First-principles data

PBEsol run on Cu1 Pt1 Sr2 (space group No. 160) finished: wavenumber of the lowest-lying optical phonon at the Brillouin zone centre (negative if imaginary) = 79.27 1/cm
r2SCAN run on SrCa2Cu (space group P4mm), on the lattice of SrCa2Au finished: electronic DOS in a window of about ±0.2 eV centered on the Fermi energy = 0.918 states/eV per atom, avg. Fermi velocity vF = 3.556 10⁵ m/s, Drude plasma energy ħω_p averaged over directions = 3.579 eV, ab-plane unscreened plasma frequency = 3.436 eV, c-axis Drude plasma frequency = 3.849 eV, orientation-averaged ρλ product = 19.83 10⁻¹⁶ Ω m²
optB88-vdW run on ordered In0.2Ga0.4Al0.4Sb (space group No. 160) (remark: doubtful: it includes the strain energy of another functional's geometry) finished: ΔHf = -0.17 eV atom⁻¹
PBEsol+U run on In2 Se2 Te2 Zn1 (space group No. 5) finished: conduction-band effective mass = 0.10 m_e
LDA run on Al1 In1 O6 W1 (space group No. 163) finished: mean high-frequency relative permittivity = 5.054, mean long-wavelength refractive index = 2.248, ne − no = -0.114
rMS-RPBEl run on distrontium cuprate (space group No. 71), (010) plane strained biaxially by -1% finished: volume per atom = 14.9 Å3/atom [observed: unstrained Sr2CuO3 (Immm): volume = 14.54 Å³/atom (diffraction)]
r2SCAN run on Nb3 Rh1 (space group No. 223) finished: volume per atom = 17.1 Å3/atom [observed: volume = 16.73 Å³/atom (diffraction)]
r2SCAN run on Ta2Ru2VN5 (space group P-6m2) finished: volume per atom = 10.2 Å3/atom
HISS run on Al2 Mo1 Pt1 (space group No. 123) (remark: doubtful: differences from other cells or methods may come from unequal k-meshes, smearings or other settings; without LO-TO splitting) finished: highest-frequency Γ mode without LO–TO splitting = 360 1/cm
SCAN+rVV10 run on Cd2 Hg1 S1 Te2 (space group No. 8) (remark: doubtful: the gap is so narrow that the bands may be inverted) finished: orientationally averaged effective hole mass (harmonic average) = 0.083 m_e
HSE06 run on ordered In0.25Al0.75P0.5Sb0.5 (space group No. 35) finished: unit-cell parameter a = 8.321 Å, cell parameter along the b axis = 8.382 Å, lattice constant c = 5.928 Å, theoretical density = 4.027 g/cc, ⟨dNN⟩ = 2.500 Å, Sb–neighbour distance averaged over the 4 closest atoms = 2.657 Å
PBEsol run on Mn2InGa (space group P4/mmm) finished: electronic DOS in a window of about ±0.2 eV centered on the Fermi energy = 0.467 states/eV per atom, avg. Fermi velocity vF = 4.136 10⁵ m/s, spin polarisation near the Fermi level = -24.16 %, G_VRH = 63.91 GPa, Hill-averaged Young's modulus = 164.3 GPa, elastic stiffness constant C11 = 253.1 GPa
PBEsol run on Co1 Cu2 Ir1 Ni4 (space group No. 139) finished: CoNi2Cu–IrNi2Cu mixing energy (P4/mmm endmembers as reference) = -2.065 meV/atom, isotropic Poisson ratio (VRH) = 0.299, polycrystalline P-wave velocity = 5.618 km s⁻¹, isotropic aggregate VS = 3.009 km s⁻¹, θD from elastic constants = 448.2 K
TM run on As1 Cu1 Ge1 Te1 (space group No. 160) finished: ΔHf = 0.05 eV atom⁻¹
PET-MAD-S 1.6 (machine-learned potential) run on Cu1 P1 S3 (space group No. 136), +1.2% axial strain in the [001] direction finished: volume per atom = 21.0 Å3/atom
vdW-DF3-opt2 run on ordered Ni2Ge0.5Si0.5 (space group No. 99) finished: volume per atom = 11.8 Å3/atom
MACE-MPA-0 (machine-learned potential) run on As2 Au1 Ge1 (space group No. 12), (100) plane strained biaxially by +3% (remark: without LO-TO splitting) finished: highest-frequency Γ mode without LO–TO splitting = 213 1/cm
PBEsol run on Al4 Cu1 Ir2 (space group No. 166), +0.75% [1-100]/[11-20] shear strain finished: electronic DOS in a window of about ±0.2 eV centered on the Fermi energy = 0.256 states/eV per atom, strain-induced change in total energy = 0.197 meV/atom, stress in shear = 0.582 GPa
MACE-MPA-0+D3(BJ) (machine-learned potential) run on SbSBr (space group C2/m), at 8 GPa finished: wavenumber of the lowest-lying optical phonon at the Brillouin zone centre (negative if imaginary) = 61.04 1/cm
optB88-vdW run on Al3 Mo3 Nb1 Ta2 Ti3 (space group No. 35) finished: theoretical band-gap energy = 0.00 eV
r2SCAN run on C1 Cr3 N1 V1 (space group No. 44) finished: theoretical density = 6.541 g/cc, ⟨dNN⟩ = 1.900 Å, unit-cell parameter a = 3.914 Å, cell parameter along the b axis = 3.982 Å, lattice constant c = 7.588 Å, average Cr-site bond length (3 nearest neighbors) = 1.946 Å
HSE06 run on Al2 Ge1 Se1 (space group No. 122), (001) plane strained biaxially by +2% finished: theoretical band-gap energy = 1.88 eV
HSE06 run on ordered Ga0.5Al0.5BN2 (space group No. 160) finished: theoretical direct band gap = 5.041 eV
r2SCAN+D3(BJ)-ATM run on Li2AcBSe4 (space group I-42m) finished: orientationally averaged effective hole mass (harmonic average) = 0.621 m_e, frequency of the highest optical mode at Γ in the computed cell = 558.0 1/cm